compound, symmetry, case, method, remark, result, experiment
Cu2MgBa, R-3m, -, r²SCAN+SOC, -, density of states within about 0.2 eV of the Fermi energy 0.549 states/eV per atom; mean Fermi velocity ⟨vF⟩ 5.581 10⁵ m/s, -
SnNiPtSc, F-43m, -, PET-OMat-S (machine-learned potential), -, mean atomic volume 16.8 Å3/atom, -
LuSeF, Cmcm, -, r²SCAN, -, energy difference ΔE with respect to the P4/nmm phase -57.23 meV per atom, -
RuBaF6, R-3m, -, SevenNet-l3i5 (machine-learned potential), -, lowest zone-center optical phonon frequency (negative if imaginary) 14.94 cm^-1, -
CrTi4C4, I4/m, -, GGA-PBEsol, -, lowest zone-center optical phonon frequency (negative if imaginary) 211.0 cm^-1, -
Pt2Mo-type MoNi2, Immm, -, LDA, -, density of states within about 0.2 eV of the Fermi energy 0.694 states/eV per atom; mean Fermi velocity ⟨vF⟩ 3.949 10⁵ m/s, -
SnMg2GeN4, Pmn21, -, PET-OMat-S+D3(BJ) (machine-learned potential), -, mean atomic volume 12.8 Å3/atom, -
27R-SiC, R3m, "+3% uniaxial strain along [1-100], other dimensions held", MACE-MPA-0 (machine-learned potential), -, lowest zone-center optical phonon frequency (negative if imaginary) 92.74 cm^-1, -
BiScLi2Te4, P2/m, -, HSE, -, computed Eg 1.78 eV, -
Nb2Hf2CN3, P4mm, -, HSEsol, -, computed Eg 0.00 eV, -
In3Tl2Cl2Br3, Cm, -, GGA-PBEsol, -, mean atomic volume 33.2 Å3/atom, -
Ru2LaSiAs, I4mm, -, HSE, without LO-TO splitting, highest Γ-point phonon frequency 377 cm^-1, -
PtHf2Se3Te3, Cm, -, rVV10, -, G_VRH 18.76 GPa; E_Hill 46.92 GPa; isotropic Poisson ratio (VRH) 0.251, -
TaW2ReP4, P-6m2, -, r²SCAN+SOC, -, density of states within about 0.2 eV of the Fermi energy 0.442 states/eV per atom, -
Ga2AlInP4, Amm2, -, r²SCAN, -, lowest zone-center optical phonon frequency (negative if imaginary) 67.21 cm^-1, -
InSbNAs, R3m, -, r²SCAN, -, mean atomic volume 22.4 Å3/atom, -
GaSb (gallium(III) antimonide), R-3m, uniaxial strain ε = -1% along [0001], GGA-PBEsol, doubtful: the gap is so narrow that the bands may be crossed or inverted, computed minimum direct band gap 0.055 eV, unstrained GaSb (F-43m): band gap 0.67 eV
Ag3ScAs2O8, C2/m, -, HSE, -, length of lattice vector a 9.086 angstrom; b 5.770 angstrom; c lattice constant 7.261 angstrom; volumetric mass density 5.655 g cm⁻³; average distance from each atom to its closest neighbor 1.837 angstrom; conventional unit cell angle β 94.25 °, -
AlGaB2N4, R3m, under biaxial strain of +1% in the (0001) plane, PET-OMAD-S (machine-learned potential), -, E(ε) − E(0) 2.830 meV per atom; average in-plane stress (σxx + σyy)/2 (tensile > 0) 5.334 GPa, -
Au5La, P4/mmm, -, HSE, -, lowest zone-center optical phonon frequency (negative if imaginary) 44.62 cm^-1, -
Rb2AsF5, I4mm, -, PET-MAD-S 1.6 (machine-learned potential), -, enthalpy of formation -2.68 eV/atom, -
ScAgGeO4, I-4, -, MS1, -, mean atomic volume 16.7 Å3/atom, -
zinc-blende cadmium monosulfide, -, sheared by +6.75% between the [001] and [110] axes, PBEsol+D3(BJ), -, E(ε) − E(0) 8.637 meV per atom; shear stress 1.707 GPa, -
LuHfZr2N, P4/mmm, -, r²SCAN, -, product of resistivity and electron mean free path along the c direction 17.47 10⁻¹⁶ Ω m², -